Formula, Symmetry, Case, Method, Cell volume per atom [Å^3/atom], experiment
MnFe, Pm-3m, -3% uniaxial strain along [111], MACE-MPA-0 (machine-learned potential), 10.8, -
chalcopyrite silver indium selenide, -, at 3 GPa, PBE+D4, 26.6, AgInSe2 (I-42d) at ambient pressure: volume 27.27 Å³/atom (diffraction)